According to TM, F5MnRb2 (No. 123) (remark: not the ground state) has a largest spin moment on one atom of 3.666 μB. In experiments on it, the ordered moment is 3.3 μB (for Mn, give or take 0.1, by neutron diffraction, on a powder). At the HSE12s level, a (11-20) slab of F6KRh (No. 148) (11.2 Å thick layer) shows a largest spin moment on one atom of 1.290 μB.